- Bi8VSb7O32 (P-1): r2SCAN meta-GGA volume per atom 13 Å3/atom
- K5BaNbAs4 (Cc): r2SCAN meta-GGA volume per atom 35 Å3/atom
- scandium titanium oxide Sc2Ti2O7 (C2/m, monoclinic): r2SCAN meta-GGA volume per atom 12 Å3/atom
- AlHf4C2N (P6_3/mmc, hexagonal): r2SCAN meta-GGA volume per atom 14 Å3/atom
- Li5SbO5 (C2/c, monoclinic): r2SCAN meta-GGA volume per atom 10 Å3/atom; vs measured: Li5SbO5 (C2/m): volume 9.64 Å³/atom (diffraction)
- GaAsO4 (C2221): HSE06 hybrid DFT volume per atom 16 Å3/atom; vs measured: GaAsO4 (P3121): volume 13.63 Å³/atom (293 K, diffraction)
- B3 BeSe: r2SCAN meta-GGA volume per atom 17 Å3/atom
- thallium terbium telluride TlTb5Te4 (I4/m, tetragonal): r2SCAN meta-GGA volume per atom 30 Å3/atom
- iron aluminum germanide Fe3Al2Ge (P-3m1, trigonal): r2SCAN meta-GGA volume per atom 12 Å3/atom
- Er3InS6 (Cmc21): r2SCAN meta-GGA volume per atom 23 Å3/atom
- Ca4Pd3Cu intermetallic (Pmm2, orthorhombic): revTPSS volume per atom 23 Å3/atom
- MnOs (Pmma): r2SCAN meta-GGA volume per atom 13 Å3/atom
- GaBa4SbO8 (Cmmm, orthorhombic): r2SCAN meta-GGA volume per atom 16 Å3/atom
- SnAg7Ba8Te8F8 (F222, orthorhombic): r2SCAN+rVV10 volume per atom 25 Å3/atom
- Li2BaS2 (I4/mmm): r2SCAN+rVV10 volume per atom 20 Å3/atom
- Cu2GeSe2S (Imm2): r2SCAN meta-GGA volume per atom 21 Å3/atom
- Cr3Ir7 intermetallic (C2/m, monoclinic), no spin: r2SCAN meta-GGA volume per atom 13 Å3/atom
- titanium aluminum boride Ti2AlB6 (P6/mmm, hexagonal): r2SCAN meta-GGA volume per atom 9 Å3/atom
- Mg2GeSe4 (I-4): r2SCAN+rVV10 volume per atom 26 Å3/atom
- Ba3Fe2O6 (R-3c): r2SCAN+U volume per atom 18 Å3/atom
- Sc5Te4 (I4/m), no spin: r2SCAN+rVV10 volume per atom 27 Å3/atom
- orthorhombic NiYO3 perovskite: r2SCAN meta-GGA volume per atom 11 Å3/atom
- lanthanum tin telluride La2SnTe (Cmcm, orthorhombic): r2SCAN meta-GGA volume per atom 33 Å3/atom
- CdI2 (I-42d): r2SCAN+rVV10 volume per atom 41 Å3/atom; vs measured: CdI2 (P3m1): volume 35.47 Å³/atom (diffraction)
- spinel Fe2MgO4: HSE06 hybrid DFT volume per atom 11 Å3/atom; vs measured: volume 10.43 Å³/atom (diffraction)
- HfZrRe2 intermetallic (Fm-3m, cubic): r2SCAN meta-GGA volume per atom 18 Å3/atom
- Zr3ZnGa3 intermetallic (C2/m, monoclinic): r2SCAN meta-GGA volume per atom 18 Å3/atom
- nickel aluminum telluride Ni6AlTe2 (I4mm, tetragonal): r2SCAN meta-GGA volume per atom 14 Å3/atom
- lanthanum tin silicide La4Sn5Si2 (P2/m, monoclinic): r2SCAN meta-GGA volume per atom 28 Å3/atom
- MnAl3 intermetallic (P-6m2, hexagonal): r2SCAN meta-GGA volume per atom 15 Å3/atom
- strontium nickel iridium oxide Sr16Ni15IrO48 (P-1, triclinic): r2SCAN+U volume per atom 12 Å3/atom
- GaGeSe (R-3m): r2SCANh volume per atom 25 Å3/atom